First-principles data

Q: What does DFT (r2SCAN) give for FeNiAl2 (Fm-3m)?
A: The ΔEf is -0.45 eV/atom.
Experiment gives AlFe0.5Ni0.5 (alloy, Pm-3m) a formation enthalpy of -89 kJ/mol (high-temperature direct synthesis calorimetry).

Q: What does r²SCAN+rVV10 give for Y₅H₇Se₄ (R3m)?
A: The theoretical density is 5.44 g/cm^3, the energy relative to the most stable decomposition products is 24 meV/atom and the cohesive energy Ec is 4.49 eV/atom.

Task: estimate the HSE06, with the vacuum from r²SCAN+rVV10 result for the (100) surface of orthorhombic GeS (Pnma).
Answer: ionisation potential at the HSE06 level 5.11 eV and HSE06 electron affinity of the most stable surface 3.40 eV
As measured, GeS (Pnma) has an electron affinity of 4.11 eV (photoemission ionisation energy minus band gap). As measured, GeS (orthorhombic layered, Pnma) has an ionisation energy of 5.74 eV (XPS).

Q: What does hybrid DFT (HSE06) give for K₂SrBr₃Cl (Pnnm)?
A: The theoretical minimum direct band gap is 5.56 eV.

Q: What does DFT (r2SCAN) give for IrPtGe(1 0 2) surface (Pnma)?
A: The electron work function is 4.91 eV.

Task: estimate the VASP (PBEsol) result for Nb-doped WS₂ (10^20.7 cm⁻³) grown at 1000 °C with an anion share of 0.7.
Answer: log₁₀ of the valence-band hole concentration in cm⁻³ 20.70, decimal logarithm of the solubility in atoms per cubic centimetre 20.81 and dopant supersaturation -0.0877 eV

Q: What does r²SCAN+D4 give for scandium oxyiodide (C2/m)?
A: The ΔEf is -2.84 eV/atom.

Q: What does learned potential, on a structure that it relaxed and DFT didn't give for α-CeIr₂Si₂(0 0 1) surface?
A: The N adsorption energy from a machine-learned potential (geometry optimized with that potential, not DFT) is -1.41 eV, the O adsorption energy from a machine-learned potential (geometry optimized with that potential, not DFT) is -2.30 eV and the MLIP-predicted adsorption energy difference (N minus O) at the MLIP-optimized geometry without DFT reoptimization is 0.89 eV.

Q: What does hybrid DFT (HSE06) give for tungsten trioxide (P2₁/c)?
A: The theoretical minimum direct band gap is 3.25 eV.
In the lab, WO3 (monoclinic, P21/c) shows a band gap of 2.8 eV.

Task: estimate the PET-MAD corrected by r²SCAN, by classical dynamics result for Li₆Al₂GeO₈ (P1̄) (element: Li, temperature: 600, vacancies: 0).
Answer: log Dtr (or upper bound) for Li in the ideal lattice from DFT-corrected MLIP MD at T = 600 K -5.95 cm²/s, log₁₀ of the MD-simulated 600 K Li ionic conductivity σ (defect-free lattice, DFT-corrected machine-learning potential, may be an upper limit) -0.55 S/cm and Ea for Li diffusion (perfect lattice, DFT-corrected MLIP-MD) 0.28 eV

Q: What does an optimally tuned hybrid with spin-orbit coupling give for GeO(SO₄) (C2/c)?
A: The theoretical electronic band gap is 6.95 eV.

Task: estimate the DFT-PBE result for LuIr₃(1 1 1) surface (Pm3̄m).
Answer: surface energy per unit area 1.84 J/m2

Task: estimate the VASP (PBEsol with hybrid band edges) result for germanium containing 10^20.45 gallium atoms per cm³, grown in a 10^−4 bar hydrogen atmosphere at 700 °C and then heat-treated at 600 °C (remark: in holes, at the solubility limit).
Answer: log10 of the doping limit per cubic centimeter 20.49

Task: estimate the rev-vdW-DF2 result for CaTi2O4Cl2 (I4/mmm).
Answer: total magnetic moment per atom 0.00 μB/atom

Task: estimate the DFT (r2SCAN) result for cubic nickel diarsenide.
Answer: V/N 15.8 Å^3/atom
In experiments on NiAs2 (Pa-3), the volume is 16.01 Å³/atom (diffraction).

Q: What does DD-RSH-CAM, with the vacuum from r²SCAN+rVV10 give for the (0001) surface of FrSbO3 (R-3)?
A: The IP (DD-RSH-CAM) is 6.02 eV and the EA (DD-RSH-CAM) is -0.41 eV.

Q: What does r²SCAN+rVV10 give for SrCuBi (P6₃/mmc)?
A: The total magnetic moment per atom is 0.00 μB/atom.

Q: What does DFT (r2SCAN) give for Pd₈In₂Po (P4/mmm)?
A: The total magnetic moment per atom is 0.00 μB/atom.

Task: estimate the DFT-PBE result for HgNbS2 (P-6m2).
Answer: ΔEf -0.81 eV/atom

Task: estimate the VASP (PBEsol with hybrid band edges) result for Cd-doped GaSe (10^17.7 cm⁻³) grown at 900 °C with an anion share of 1.
Answer: log₁₀ of the valence-band hole concentration in cm⁻³ 16.43, compensating charge density (log10 of the value in cm⁻³) 17.14, decimal logarithm of the solubility in atoms per cubic centimetre 17.95 and dopant supersaturation -0.107 eV

Task: estimate the r²SCAN+rVV10 result for Ca2BiF (P21/c).
Answer: theoretical minimum direct band gap 1.49 eV

Q: What does our DFT code (PBEsol) give for Si: the Si(001) surface with 1 Ge, 1 P and 3 H added, structure 0a6e70?
A: The energy difference ΔE with respect to the starting configuration is 0.46 eV.

Task: estimate the DFT (r2SCAN) result for Pr₂FeAl₄Si₂ (I4/mmm) (remark: 4f moments left out).
Answer: maximum local magnetic moment 1.49 Bohr magnetons, saturation magnetic polarisation Js 0.00 T, Fermi-level spin polarization magnitude 0.0 % and energy of the lowest non-ferromagnetic order relative to the ferromagnetic state -77 meV per magnetic atom

Task: estimate the DFT-PBE result for YPb₃(1 1 1) surface (Pm3̄m).
Answer: surface energy per unit area 0.39 J/m2